DFT results

At the PBEsol level, Pd4PtNb (space group Cmmm) shows a lowest optical phonon frequency at Γ (imaginary shown as negative) of 105.7 cm-1. At the PBEsol+SOC level, a (010)-oriented CrNa2F4 surface (space group P21/c) (14.0 Å film) shows a largest atomic spin magnetic moment of 3.640 Bohr magnetons and a max. abs. orbital moment on a single atom of 0.031 Bohr magnetons. At the PBEsol level, ZnPdSr (space group Pnma) shows an E_form of -0.53 eV atom⁻¹. According to r²SCAN+rVV10, In2Ga4PAs5 (space group P3m1) has an E_form of -0.38 eV atom⁻¹. At the rVV10 level, a neutral O interstitial defect (O_i) in NbMo2TiS8 (space group Imm2) (24-atom cell, from the pure elements) shows a formation energy of -0.81 eV. According to MS-PBEl, Zr2Hf3Ge3 (space group P63/mcm) has an electronic density of states near the Fermi level (within about 0.4 eV) of 0.492 states/eV per atom. According to HSE06, the (110) surface of magnesium acetylide (MgC2) (space group P42/mnm) (11.1 Å film) has a valence band maximum below the vacuum level of 7.21 eV. At the M05-2X level, a Nb-for-In substitution (Nb_In) in WZ indium phosphide (1 in 18) shows a total spin moment ms of the cell of 2 Bohr magnetons and a largest atomic spin magnetic moment of 1.430 Bohr magnetons. According to PBEsol, a Fe-for-Pb substitution (Fe_Pb) (3-fold site) in red lead (Pb3O4) (space group P42/mbc) (1 in 12) has a ΔE_sub of 1.02 eV. According to r2SCAN, a neutral S vacancy defect (Vac_S) (site 2 of 4) in Zn3MgS2Se2 (space group P3m1) (64-atom cell) has an avg. 1NN radial relaxation around the defect (+ outward, − inward) of -0.183 Å and a maximum host-atom displacement of 0.685 Å. According to HSE06, a (110)-oriented fcc zirconium surface (11.0 Å film) has a calculated energy band gap of 0.00 eV. Measurements on bulk Zr (P63/mmc) find a band gap of 0 eV (a metal, no gap). At the r2SCAN level, a (110)-oriented Hf4CN surface (space group I41md) (5.3 Å film) shows an avg. NN distance rNN of 2.192 Å, a film thickness (nucleus to nucleus) of 4.140 Å and a minimum nearest-neighbour distance of 2.106 Å.